Cs2SiH6 (space group #225) | r²SCAN | volume per atom: 17.2 Å³/atom
YMgPt2 (space group P63/mmc) | r²SCAN | volume per atom: 19.4 Å³/atom
Li11Co2N7 (space group #1) | r²SCAN | volume per atom: 9.3 Å³/atom
SiB2P2 (space group #82) | r²SCAN | volume per atom: 13.1 Å³/atom
Lu3O4Cl (space group P4/mmm) | r²SCAN | volume per atom: 16.0 Å³/atom
Ba2CaPoO6 (space group #225) | r2SCANh | volume per atom: 15.7 Å³/atom
InTaI6 (space group #148) | r²SCAN | volume per atom: 42.0 Å³/atom
HgO (space group #15) | r2SCAN+D4 | volume per atom: 16.9 Å³/atom; vs measured: HgO (Imm2): volume 16.13 Å³/atom (diffraction)
CsCoFeO4 (space group #82) | r²SCAN | volume per atom: 19.7 Å³/atom
ThGe2O6 (space group P63/mcm) | r²SCAN | volume per atom: 11.9 Å³/atom
CdGeSeBr2 (space group #63) | r2SCAN+rVV10 | volume per atom: 27.4 Å³/atom
RbAuO (space group #63) | GGA-PBE | volume per atom: 24.9 Å³/atom